Simulation summary

At the PBEsol level, ZrSiC2 [R3m] shows a cell volume per atom of 13.1 Å³/atom.
According to PET-OMat-S (machine-learned potential), Sn5S2Se2Te [Imm2] (+1.5% biaxial strain in the (010) plane) has a cell volume per atom of 28.8 Å³/atom.
At the PET-MAD-S 1.6 (machine-learned potential) level, rock-salt hafnium carbide (uniaxial strain ε = -1% along [001]) shows a cell volume per atom of 12.4 Å³/atom.
According to r2SCAN, niobium carbide (NbC) [F-43m] (uniaxial strain ε = -0.75% along [111]) has a cell volume per atom of 14.3 Å³/atom. Experimentally, unstrained NbC (Fm-3m) has a volume of 11.16 Å³/atom (diffraction).
According to MACE-MPA-0 (machine-learned potential), lanthanum indate (LaInO3) [R-3c] (uniaxial strain ε = -1% along [0001]) has a cell volume per atom of 14.3 Å³/atom. In the lab, unstrained LaInO3 (Pnma) shows a volume of 13.97 Å³/atom (295 K, diffraction).
At the PW91 level, SrAl2HfO6 [P4/mmm] shows a cell volume per atom of 10.3 Å³/atom.
At the vdW-DF2 level, 1T-hafnium diselenide [P-3m1] shows a cell volume per atom of 28.3 Å³/atom.
At the r2SCAN level, Zn3MgSSe3 [Pm] shows a cell volume per atom of 22.7 Å³/atom.
At the WC level, AlH3 [R-3c] (at 3 GPa) shows a cell volume per atom of 7.5 Å³/atom. Experiment gives AlH3 (Pnnm) at ambient pressure a volume of 9.52 Å³/atom (293 K, diffraction).
At the LDA level, NiRuGe2 [P2_1/m] (biaxial ε_∥ = -1.2%, (001) plane) shows a cell volume per atom of 13.6 Å³/atom.
According to SCAN, MoCr4CAs4 [P3m1] has a cell volume per atom of 12.8 Å³/atom.
At the PET-OMat-S (machine-learned potential) level, rock-salt indium monotelluride (biaxial ε_∥ = -1.2%, (001) plane) shows a cell volume per atom of 30.8 Å³/atom. As measured, unstrained InTe (Fm-3m) has a volume of 29.22 Å³/atom (diffraction).